First-principles data

Task: estimate the DFT (LDA) result for Sn on the Mg site in Sr-Mg-Au-Ga compound SrMgAu2Ga2 in P-3m1 (1 in 9).
Answer: near-Fermi-level density of states (DOS, window half-width ≈ 0.4 eV) 0.393 states/eV per atom

Q: What does DFT-PBEsol give for Y3AlO in R-3m?
A: The near-Fermi-level density of states (DOS, window half-width ≈ 0.4 eV) is 0.560 states/eV per atom.

Q: What does HSEsol give for Ba2NiSi3 in P-62m?
A: The near-Fermi-level density of states (DOS, window half-width ≈ 0.4 eV) is 0.281 states/eV per atom.

Task: estimate the SCAN result for Li on the Au site in Mg-Au-Sn compound MgAu2Sn in P4/mmm (1 in 16).
Answer: near-Fermi-level density of states (DOS, window half-width ≈ 0.4 eV) 0.325 states/eV per atom

Q: What does DFT (LDA) give for a neutral Zn vacancy (14-fold site) in Ti-Au-Zn compound TiAu2Zn2 in Cmcm (30-atom cell)?
A: The near-Fermi-level density of states (DOS, window half-width ≈ 0.4 eV) is 0.522 states/eV per atom.

Q: What does DFT-r2SCAN give for barium palladium zinc arsenide (Ba2Pd4ZnAs3) in P-4m2?
A: The near-Fermi-level density of states (DOS, window half-width ≈ 0.4 eV) is 0.468 states/eV per atom.

Q: What does DFT-PBEsol give for ordered MnCo4Al1.5In1.5 in Pm?
A: The near-Fermi-level density of states (DOS, window half-width ≈ 0.4 eV) is 0.733 states/eV per atom, the electron spin polarization in an energy window around EF is 22.56 %, the highest spin moment of any atom is 2.989 μB and the energy of mixing ΔE_mix (reference states: MnCo4In3 and MnCo4Al3, both in space group R-3m) is 43.27 meV per atom.

Q: What does DFT-PBEsol give for ordered Sc3As2Se0.5S0.5 in C2?
A: The near-Fermi-level density of states (DOS, window half-width ≈ 0.4 eV) is 0.324 states/eV per atom and the energy of mixing ΔE_mix (reference states: Sc3As2Se and Sc3As2S, both in space group C2/c) is 0.780 meV per atom.

Q: What does DFT-PBEsol give for a neutral Ni-on-Ge antisite (4-fold site) in Ba2Pt4NiGe3 in P-4m2 (30-atom cell)?
A: The near-Fermi-level density of states (DOS, window half-width ≈ 0.4 eV) is 0.740 states/eV per atom.

Task: estimate the DFT-r2SCAN result for a neutral Cr vacancy in lanthanum zirconium chromium nitride (LaZr2CrN4) in P2_1/m (32-atom cell).
Answer: near-Fermi-level density of states (DOS, window half-width ≈ 0.4 eV) 0.416 states/eV per atom

Task: estimate the DFT-PBEsol result for C on the N site (site 4 of 4) in ordered Hf0.125Zr0.875N in C2/m (1 in 24).
Answer: near-Fermi-level density of states (DOS, window half-width ≈ 0.4 eV) 0.318 states/eV per atom

Task: estimate the DFT-HSE06 result for a neutral Y-on-Zn antisite in La-Y-Ru-Zn compound LaYRu2Zn in Imm2 (30-atom cell).
Answer: near-Fermi-level density of states (DOS, window half-width ≈ 0.4 eV) 0.462 states/eV per atom

Task: estimate the DFT (LDA) result for the Ti-Pd compound TiPd2 in I4/mmm.
Answer: near-Fermi-level density of states (DOS, window half-width ≈ 0.4 eV) 0.671 states/eV per atom

Task: estimate the WC result for lithium barium platinum oxide (LiBa2PtO6) in Fm-3m.
Answer: near-Fermi-level density of states (DOS, window half-width ≈ 0.4 eV) 0.726 states/eV per atom

Experiment gives NpN (Fm-3m) an ordered moment of 1.4 μB (polycrystal, for Np).
Q: What does DFT (LDA) give for rock-salt NpN?
A: The near-Fermi-level density of states (DOS, window half-width ≈ 0.4 eV) is 2.048 states/eV per atom, the electron spin polarization in an energy window around EF is 66.77 % and the highest spin moment of any atom is 2.195 μB.

Q: What does OFR2 give for Ga substituting for Al (site 2 of 3) in Pt2NiAl3 in R3m (16.7% Ga)?
A: The near-Fermi-level density of states (DOS, window half-width ≈ 0.4 eV) is 0.496 states/eV per atom.

Q: What does r²SCAN+D3(BJ)+SOC give for Ca2La4As3N2 in I4/mmm?
A: The near-Fermi-level density of states (DOS, window half-width ≈ 0.4 eV) is 0.225 states/eV per atom.

Q: What does DFT-HSE06 give for Hf2Pd2Te7Cl in P-3m1 (middle pair)?
A: The near-Fermi-level density of states (DOS, window half-width ≈ 0.4 eV) is 0.398 states/eV per atom.

Task: estimate the SCAN result for LaLuB4C4 in P4/m.
Answer: near-Fermi-level density of states (DOS, window half-width ≈ 0.4 eV) 0.175 states/eV per atom

Q: What does DFT-PBEsol give for lanthanum palladium silicide (LaPdSi) in P2_13?
A: The near-Fermi-level density of states (DOS, window half-width ≈ 0.4 eV) is 0.562 states/eV per atom, the G_VRH is 21.54 GPa, the aggregate Young's modulus Y (VRH) is 60.24 GPa, the elastic modulus C11 is 114.7 GPa, the elastic modulus C12 is 90.90 GPa and the elastic modulus C44 is 31.99 GPa.

Q: What does rev-vdW-DF2 give for Au on the Ni site in γ′-Ni3Al (1 in 24)?
A: The near-Fermi-level density of states (DOS, window half-width ≈ 0.4 eV) is 0.952 states/eV per atom, the electron spin polarization in an energy window around EF is -21.06 %, the total spin moment ms of the cell is 4.613 μB and the highest spin moment of any atom is 0.266 μB.

Task: estimate the OFR2 result for Ti2SbS in R3m.
Answer: near-Fermi-level density of states (DOS, window half-width ≈ 0.4 eV) 0.679 states/eV per atom

Task: estimate the DFT-PBEsol result for a neutral Cr vacancy in MnCr2TeO8 in Cmmm (24-atom cell) (remark: not the ground state).
Answer: near-Fermi-level density of states (DOS, window half-width ≈ 0.4 eV) 0.385 states/eV per atom, electron spin polarization in an energy window around EF 31.83 %, total spin moment ms of the cell 10.04 μB and highest spin moment of any atom 2.245 μB

Q: What does DFT-HSE06 give for W on the Zr site in ordered Hf1.5Zr0.5N in P-3m1 (1 in 6)?
A: The near-Fermi-level density of states (DOS, window half-width ≈ 0.4 eV) is 0.456 states/eV per atom.